Calculated properties

Task: estimate the GGA-PBE result for Nb3Ni (space group No. 221).
Answer: density of states N(E) averaged over approximately E_F ± 0.2 eV 1.446 states/eV per atom and average electron speed at the Fermi level 3.441 10⁵ m/s

Task: estimate the r²SCAN result for CsCl-type IrAl (at 2 GPa) (remark: doubtful).
Answer: density of states N(E) averaged over approximately E_F ± 0.2 eV 0.201 states/eV per atom

Q: What does GGA-PBE give for HfZr3N4 (space group No. 123)?
A: The density of states N(E) averaged over approximately E_F ± 0.2 eV is 0.320 states/eV per atom.

Task: estimate the GGA-PBE result for cubic Mg2Sn (remark: doubtful).
Answer: density of states N(E) averaged over approximately E_F ± 0.2 eV 0.088 states/eV per atom

Q: What does GGA-PBEsol give for C15 TaV2 (space group Fd-3m) (+3% biaxial strain in the (001) plane, other dimensions held)?
A: The density of states N(E) averaged over approximately E_F ± 0.2 eV is 1.366 states/eV per atom, the orientationally averaged unscreened plasma frequency is 3.291 eV, the ħω_p,ab is 3.171 eV, the Drude ħω_p (c-axis component) is 3.519 eV, the (ρλ)_avg over directions is 8.794 10⁻¹⁶ Ω m² and the in-plane ρ_0 × λ (⊥ c) is 9.428 10⁻¹⁶ Ω m².

Task: estimate the GGA-PBEsol result for CsCl-type NiAl.
Answer: density of states N(E) averaged over approximately E_F ± 0.2 eV 0.413 states/eV per atom and average electron speed at the Fermi level 7.012 10⁵ m/s

Q: What does MS2 give for CaNi2P2 (space group I4/mmm) (on the lattice of CaNi2Si2)?
A: The density of states N(E) averaged over approximately E_F ± 0.2 eV is 0.460 states/eV per atom.

Task: estimate the GGA-PBEsol result for AlB2-type ZrB2.
Answer: density of states N(E) averaged over approximately E_F ± 0.2 eV 0.099 states/eV per atom, orientationally averaged unscreened plasma frequency 4.424 eV, ħω_p,ab 4.497 eV, Drude ħω_p (c-axis component) 4.273 eV, (ρλ)_avg over directions 23.04 10⁻¹⁶ Ω m² and in-plane ρ_0 × λ (⊥ c) 22.22 10⁻¹⁶ Ω m²

As measured, Al (Fm-3m) has a plasma energy of 12.5 eV (Drude fit to optical data) and a product of resistivity and mean free path of 7.6 10⁻¹⁶ Ω m² (single crystal, by Fuchs' model, residual resistivity against thickness).
Q: What does GGA-PBE give for fcc Al?
A: The density of states N(E) averaged over approximately E_F ± 0.2 eV is 0.406 states/eV per atom, the average electron speed at the Fermi level is 14.30 10⁵ m/s, the orientationally averaged unscreened plasma frequency is 12.39 eV and the (ρλ)_avg over directions is 5.082 10⁻¹⁶ Ω m².

Q: What does GGA-PBE give for HfZrCO (space group P4/mmm) (on the lattice of HfZrCN)?
A: The density of states N(E) averaged over approximately E_F ± 0.2 eV is 0.364 states/eV per atom and the average electron speed at the Fermi level is 7.434 10⁵ m/s.

Q: What does r²SCAN give for Nb2InC MAX phase?
A: The density of states N(E) averaged over approximately E_F ± 0.2 eV is 0.430 states/eV per atom.

Task: estimate the rev-vdW-DF2 result for ScPt (space group No. 221) (on the lattice of ScRu).
Answer: density of states N(E) averaged over approximately E_F ± 0.2 eV 0.581 states/eV per atom and average electron speed at the Fermi level 7.759 10⁵ m/s

Q: What does GGA-PBEsol give for CsCl-type ZrOs?
A: The density of states N(E) averaged over approximately E_F ± 0.2 eV is 0.203 states/eV per atom, the modulus of rigidity (Hill average) is 108.8 GPa, the E_VRH is 281.8 GPa, the single-crystal elastic constant C11 is 401.3 GPa, the single-crystal elastic constant C12 is 141.7 GPa and the single-crystal elastic constant C44 is 96.77 GPa.

Task: estimate the GGA-PBEsol result for SrAg2Si2 (space group I4/mmm).
Answer: density of states N(E) averaged over approximately E_F ± 0.2 eV 0.290 states/eV per atom, modulus of rigidity (Hill average) 48.92 GPa, E_VRH 122.9 GPa, single-crystal elastic constant C11 146.6 GPa, single-crystal elastic constant C12 33.96 GPa and single-crystal elastic constant C13 62.06 GPa

Task: estimate the GGA-PBEsol result for TiZrN2 (space group No. 187).
Answer: density of states N(E) averaged over approximately E_F ± 0.2 eV 0.272 states/eV per atom, orientationally averaged unscreened plasma frequency 4.436 eV, ħω_p,ab 3.469 eV, Drude ħω_p (c-axis component) 5.912 eV, (ρλ)_avg over directions 14.24 10⁻¹⁶ Ω m² and in-plane ρ_0 × λ (⊥ c) 23.01 10⁻¹⁶ Ω m²

Task: estimate the GGA-PBEsol result for CSi7 (space group No. 156).
Answer: density of states N(E) averaged over approximately E_F ± 0.2 eV 0.117 states/eV per atom, modulus of rigidity (Hill average) 58.79 GPa, E_VRH 147.8 GPa, single-crystal elastic constant C11 168.0 GPa, single-crystal elastic constant C12 63.97 GPa and single-crystal elastic constant C13 49.09 GPa

Experiment gives Ti (P63/mmc) at ambient pressure a plasma energy of 2.52 eV (Drude fit by eye to infrared optical constants).
Task: estimate the r²SCAN result for fcc Ti (at 12 GPa).
Answer: density of states N(E) averaged over approximately E_F ± 0.2 eV 1.414 states/eV per atom, average electron speed at the Fermi level 3.957 10⁵ m/s, orientationally averaged unscreened plasma frequency 6.338 eV and (ρλ)_avg over directions 5.274 10⁻¹⁶ Ω m²

Q: What does GGA-PBE give for Hf2Pd (space group I4/mmm) (+1% biaxial strain in the (001) plane, other dimensions held)?
A: The density of states N(E) averaged over approximately E_F ± 0.2 eV is 0.634 states/eV per atom, the average electron speed at the Fermi level is 4.625 10⁵ m/s, the strain energy is 3.730 meV per atom and the average in-plane stress (σ_xx + σ_yy)/2 (tensile > 0) is 3.012 GPa.

Task: estimate the GGA-PBE result for rock-salt TiC (space group Fm-3m).
Answer: density of states N(E) averaged over approximately E_F ± 0.2 eV 0.147 states/eV per atom, orientationally averaged unscreened plasma frequency 3.594 eV and (ρλ)_avg over directions 23.63 10⁻¹⁶ Ω m²

Q: What does GGA-PBEsol give for MAX-phase Ti2AlN?
A: The density of states N(E) averaged over approximately E_F ± 0.2 eV is 0.463 states/eV per atom.

Task: estimate the DFT-LDA result for hcp Re (space group P63/mmc).
Answer: density of states N(E) averaged over approximately E_F ± 0.2 eV 0.840 states/eV per atom, average electron speed at the Fermi level 5.694 10⁵ m/s, orientationally averaged unscreened plasma frequency 7.945 eV, ħω_p,ab 7.323 eV, Drude ħω_p (c-axis component) 9.061 eV and (ρλ)_avg over directions 5.658 10⁻¹⁶ Ω m²

Task: estimate the LDA (VWN) result for NbWSi4 (space group No. 65).
Answer: density of states N(E) averaged over approximately E_F ± 0.2 eV 0.258 states/eV per atom

Task: estimate the DFT-LDA result for B2 MgAg.
Answer: density of states N(E) averaged over approximately E_F ± 0.2 eV 0.280 states/eV per atom, average electron speed at the Fermi level 12.74 10⁵ m/s, orientationally averaged unscreened plasma frequency 8.533 eV and (ρλ)_avg over directions 9.077 10⁻¹⁶ Ω m²

Task: estimate the r²SCAN result for TiIrAl2 (space group No. 119).
Answer: density of states N(E) averaged over approximately E_F ± 0.2 eV 0.421 states/eV per atom, average electron speed at the Fermi level 4.789 10⁵ m/s, orientationally averaged unscreened plasma frequency 4.441 eV, ħω_p,ab 3.252 eV, Drude ħω_p (c-axis component) 6.166 eV and (ρλ)_avg over directions 13.39 10⁻¹⁶ Ω m²